DFT results

With PBE, we obtain for cubic Tb4CoCd (F-43m, no. 216) a lattice parameter a of 13.48 Å.
Calculations on perovskite RbMnF3 (Pm-3m, no. 221) with BLYP+U yield a net magnetic moment μ of 0.00 μB per atom.
Measurements on unstrained Ge (Fd-3m) find a volume of 22.63 Å³/atom (diffraction). Calculations on 4H-Ge (P63/mmc) (+1.5% biaxial strain in the (10-10) plane) with PBEsol yield a volume of 23.5 Å^3/atom.
With r2SCAN, we obtain for tetragonal YPaO4 (I4_1/amd, no. 141) (+4.5% biaxial strain in (001), no Poisson relaxation) a static k value of 35.9.